Compound  Symmetry  Case  Functional  Remark  Result  experiment
Ca1 O6 Pb1 Ti2  P4mm  Ca_Ti⁰ (site 2 of 2), 40-atom supercell  DFT (PBEsol)  doubtful  net spin moment of the cell 0.384 μB; largest spin moment on one atom 0.050 μB  -
Ir1 Sn1 Te4  C2/m  (010)-oriented surface, film thickness 4.1 Å  DFT (PBEsol)  -  computed band gap 0.0 eV  -
N1 Zn1 Zr2  P6₃/mmc  V_Zn⁰, 32-atom supercell  r2SCAN+SOC  -  density of states within about 0.4 eV of the Fermi level 0.503 states/eV per atom  -
Al1 Ga1 In2 Te4  I4̄2m  (100)-oriented surface, film thickness 12.4 Å  HISS  -  electron affinity 5.0 eV  -
Cd2 Nb1 O7 Ta1  Cm  -  DD-r2SCANH  -  median energy of the optical transitions 10.51 eV  -
Ag1 Al1 O2  I4̄2d  (110)-oriented surface, film thickness 5.2 Å  DFT-LDA  doubtful: it includes the strain energy of another functional's geometry  surface energy 1.6 J/m2  -
Lu1 Pd2 Si2  I4/mmm  V_Si⁰, 25-atom supercell  HSE06 hybrid DFT  -  density of states within about 0.4 eV of the Fermi level 0.386 states/eV per atom  -
Cd1 Hg1 Se1 Te1  R3m  (112̄0)-oriented surface, film thickness 8.9 Å  r2SCAN meta-GGA  -  electron affinity 4.4 eV  -
Ge1 La1 Ru1  P4/nmm  (100)-oriented surface, film thickness 17.2 Å  DFT (PBEsol)  -  surface energy 1.3 J/m2  -
Au2 Cu4 Pd1 Sn5  P3m1  Ni_Cu (site 1 of 4), site fraction 1/12  r2SCAN meta-GGA  -  density of states within about 0.4 eV of the Fermi level 0.400 states/eV per atom  -
orthorhombic GdAlO₃  -  Zn_Al, site fraction 1/8  r2SCAN meta-GGA  -  computed widest gap near the Fermi level 4.453 eV; computed gap between filled and empty levels 0.000 eV  undoped GdAlO3 (Pnma): optical gap 7.08 eV (host exciton energy)
M'-YTaO4  P2/c  Ag substituting for Ta, 1 in 4  HSE06 hybrid DFT  -  computed widest gap near the Fermi level 3.051 eV; computed gap between filled and empty levels 2.186 eV  YTaO4 (P2/c): optical gap 5.1 eV (at an unstated temperature, from absorption and luminescence, on a powder)
Gd1 Pd1 Tl1  P6̄2m  (101̄0)-oriented surface, film thickness 6.7 Å  DFT (PBEsol)  -  work function 3.2 eV  -
Lu2 Mo1 O6  I4̄2m  (101)-oriented surface, film thickness 15.4 Å  HSE06 hybrid DFT  -  ionization energy 7.6 eV  -
S4 V5  I4/m  Ru_V (7-fold site), doped with 6.67% ruthenium  DFT (PBEsol)  -  density of states within about 0.4 eV of the Fermi level 0.622 states/eV per atom  -
Ge2 In1 Pd7  I4/mmm  (100)-oriented surface, film thickness 4.0 Å  DFT (PBEsol)  -  work function 4.8 eV  -
Si1 Ti2 Zn5  Pbam  (100)-oriented surface, film thickness 5.5 Å  rev-vdW-DF2  -  density of states within about 0.2 eV of the Fermi level 0.732 states/eV per atom  -
Ge1 Nb5  Cmmm  (010)-oriented surface, film thickness 20.3 Å  SevenNet-l3i5 (machine-learned potential)  -  surface energy 2.2 J/m2  -
Ti1 Zn1 Zr4  Cmmm  -  HSE06 hybrid DFT  -  computed band gap 0.0 eV  -
Nb2 Ru3 Y1  P4/mmm  (110)-oriented surface, film thickness 4.4 Å  HSE12  doubtful: it includes the strain energy of another functional's geometry  surface energy 2.0 J/m2  -
Mo2 Pt2 Ta1 Ti3  I4mm  -  DFT (PBEsol)  -  formation energy -0.6 eV/atom  -
Al3 Cu4  R3̄  Al_Cu⁰ (next to 6 Al and 8 Cu), 28-atom supercell  r2SCAN meta-GGA  -  density of states within about 0.4 eV of the Fermi level 0.234 states/eV per atom  -
In6AsSb5  P4mm  Cd substituting for In (next to 2 In and 8 Sb), 1 in 12  HSE06 hybrid DFT  -  substitution energy 0.2 eV  -
Si1 Ta2  I4/mcm  Ru_Ta, site fraction 1/16  r2SCAN+SOC  -  substitution energy 0.6 eV  -
Fe5 Ni3 Pd1 Pt1  Amm2  -  HSE06 hybrid DFT  doubtful: it includes the strain energy of another functional's geometry  formation energy -0.3 eV/atom  -
Cu2ZnSnS4  I-4  -  HSE06 hybrid DFT  -  computed widest gap near the Fermi level 1.349 eV; computed gap between filled and empty levels 1.349 eV  -
Au1 Cu1 Ni2  P4mm  (110)-oriented surface, film thickness 3.8 Å  HSEsol  doubtful: it includes the strain energy of another functional's geometry  surface energy 1.3 J/m2  -
Co2 Rh7  P3̄1m  (0001)-oriented surface, film thickness 12.8 Å  r2SCAN meta-GGA  not the ground state  net magnetic moment 0.9 μB/atom  -
Br1 Co1 Te1  Cm  V_Br⁰, pure-element reservoirs, 36-atom supercell  r2SCAN+rVV10  -  formation energy 2.6 eV  -
In2Ge2O7  Fd-3m  Sr substituting for In, 1 in 8  r2SCAN meta-GGA  -  net spin moment of the cell 1 μB; largest spin moment on one atom 0.074 μB  -
Ga1 S1 Se1  P1  V_S⁰ (3-fold site), pure-element reservoirs, 36-atom supercell  vdW-DF2  doubtful: it includes the strain energy of another functional's geometry  formation energy 2.2 eV  -
Ba5 Sb4  Cmce  (001)-oriented surface, film thickness 13.5 Å  DFT-LDA  -  electron affinity 1.4 eV  -